First-principles data

hcp Fe in P63/mmc by PET-OMat-S (machine-learned potential) => second-order elastic constant C44 107.8 GPa, Hill-averaged Poisson ratio 0.239, isotropic aggregate VP 6.461 km/s, transverse wave speed cT in a polycrystalline solid 3.784 km/s, elastic Debye temperature θD 575.9 K [lab value: Fe (Im-3m): Poisson's ratio 0.291 (isotropic-solid value), longitudinal speed of sound 5950 m/s, or 5.95 km/s (298 K, electrolytic iron); Fe (phase not stated): transverse speed of sound 3240 m/s (polycrystal, 293 K, isotropic, unbounded solid), Debye temperature 470 K (low-temperature limit, approximate)]
alpha-CaF2, +2% equibiaxial strain in (001) by GGA-PBE => εs 9.4 [lab value: unstrained CaF2 (Fm-3m): static permittivity 6.64 (303 K)]
ordered GaSe0.5S0.5, nanosheet by GGA-PBE => calculated min. direct gap 2.113 eV
zinc-blende InP in F-43m, +2% biaxial strain in the (001) plane by SCAN => elastic strain energy 5.861 meV atom⁻¹, ⟨σ∥⟩ (tension positive) 1.938 GPa
B-Ta2O5 by PET-OMat-S+D3(BJ) (machine-learned potential) => volume 12.1 Å³/atom [lab value: Ta2O5 (Pmmm): volume 12.73 Å³/atom (diffraction)]
ordered KCl0.5Br0.5 in R-3m by GGA-PBE => E_f -1.96 eV/atom
AgIn2 in I4/mmm, initial space group I4/mmm by rev-vdW-DF2 => volume 23.3 Å³/atom [lab value: AgIn2 (I4/mcm): volume 22.17 Å³/atom (diffraction)]
W2MoSi6 in C222 by GGA-PBE => lowest optical-branch frequency at the BZ center (negative for an imaginary mode) 153.1 cm^-1
Mo2CoNiP2 in P-62m, +0.5% biaxial strain in the (0001) plane by GGA-PBE => lattice strain perpendicular to the (0001) planes -0.462 %
PbCd5S2Se4 in Cm, +1.5% uniaxial strain along [010], other dimensions held by DFT-LDA => electron effective mass 0.18 mₑ
Mo2Co in Fm-3m by GGA-PBE (remark: not the ground state) => cell parameter a 5.736 Å, crystallographic density Dx 8.830 g/cm³, nearest-neighbor distance averaged over all atoms 2.484 Å, smallest first-neighbour distance of cobalt 2.484 Å, largest Co–ligand distance in the first coordination shell 2.484 Å
CaHg3 in Pm-3m by GGA-PBEsol => volume 24.0 Å³/atom
Bi2O2Se in I4/mmm, +1.6% biaxial strain in the (110) plane, other dimensions held by GGA-PBEsol => calculated band-gap energy 0.34 eV
alpha-CsPbI3 in Pm-3m, at 1 gigapascals by GGA-PBE => cell parameter a 6.276 Å, crystallographic density Dx 4.842 g/cm³, nearest-neighbor distance averaged over all atoms 3.398 Å, smallest first-neighbour distance of iodine 3.138 Å, largest I–ligand distance in the first coordination shell 3.138 Å, volume change -5.625 % [lab value: CsPbI3 (cubic perovskite, Pm-3m) at ambient pressure: a = 6.289 Å]
KO3Cl phase II in R3m by r²SCAN => K0 19 GPa
ordered HgSe0.75Te0.25 in Pmm2 by GGA-PBEsol (remark: without LO-TO splitting) => highest Γ-point phonon frequency 168 cm^-1
MnPd2Al in Fm-3m, with the lattice vectors of MnCu2Al by GGA-PBEsol => nearest-neighbor distance averaged over all atoms 2.531 Å, average of the 8 shortest interatomic distances from the Pd site 2.531 Å
rock-salt LaSe in Fm-3m by GGA-PBEsol => second-order elastic constant C44 13.08 GPa, Hill-averaged Poisson ratio 0.323, isotropic aggregate VP 4.283 km/s, transverse wave speed cT in a polycrystalline solid 2.192 km/s, elastic Debye temperature θD 241.4 K [lab value: Debye temperature 231 K (calorimetric, low-temperature specific heat)]
CaVSi in P4/nmm by MACE-MPA-0 (machine-learned potential) => second-order elastic constant C44 31.36 GPa, Hill-averaged Poisson ratio 0.302, isotropic aggregate VP 5.342 km/s, transverse wave speed cT in a polycrystalline solid 2.846 km/s, elastic Debye temperature θD 342.8 K
Ba2F2ClI in P4mm, -1% uniaxial strain along [110] by HSE06@PBE => calculated min. direct gap 5.439 eV
ordered K1.5Na0.5TeO4 in P-3m1 by SevenNet-0+D3(BJ) (machine-learned potential) => Voigt–Reuss–Hill shear modulus 12.77 GPa, VRH Young's modulus 33.74 GPa, second-order elastic constant C11 51.87 GPa, second-order elastic constant C12 21.88 GPa, second-order elastic constant C13 13.20 GPa, second-order elastic constant C33 85.22 GPa
rutile (TiO2), +2.4% equibiaxial strain in (110) by PET-OMat-S (machine-learned potential) => volume 11.1 Å³/atom [lab value: unstrained TiO2 (P42/mnm): volume 10.39 Å³/atom (diffraction)]
ordered Hf0.5Zr0.25Ti0.25O2 in Pm, +3% equibiaxial strain in (001) by MACE-MPA-0 (machine-learned potential) => elastic strain energy 9.227 meV atom⁻¹, ⟨σ∥⟩ (tension positive) 4.042 GPa
InYO3 in P3m1 by GGA-PBEsol => εs 23.5 [lab value: InYO3 (hexagonal, P63cm): static permittivity 10 (298 K, impedance analysis)]
ordered WSe1.75S0.25 in Cm, -1% equibiaxial strain in (001) by PBE0@PBE => calculated min. direct gap 2.312 eV
TaNbN2 in Fdd2 by PET-OMat-S (machine-learned potential) => Voigt–Reuss–Hill shear modulus 220.3 GPa, VRH Young's modulus 541.2 GPa, largest normal-mode wavenumber at the simulation cell's Brillouin-zone center 643.8 cm^-1, configurational energy (Pmm2 ordering taken as zero) -1.211 meV atom⁻¹, Hill-averaged Poisson ratio 0.228, isotropic aggregate VP 7.423 km/s
wurtzite CdS in P63mc by HSE06@PBE => calculated band-gap energy 1.99 eV [lab value: band gap 2.5 eV]
FeCo2Pt in P2/m by EAM (force field) => K0 183 GPa
SiZrO4 in Cmmm by GGA-PBEsol => volume 10.3 Å³/atom [lab value: SiZrO4 (I41/amd): volume 10.91 Å³/atom (diffraction)]
ordered Ag2Ge0.5Si0.5Sb2 in Amm2 by DFT-LDA => mean density of states in a window of roughly ±0.2 eV centred on EF 0.342 states/eV per atom
CoPt2Ni in Cm by GGA-PBE => net magnetic moment μ 0.81 Bohr magnetons per atom
RuCo3Si4 in R3, +1.5% equibiaxial strain in (0001) by DFT-LDA => mean density of states in a window of roughly ±0.2 eV centred on EF 0.755 states/eV per atom, highest spin moment of any atom 0.000 μB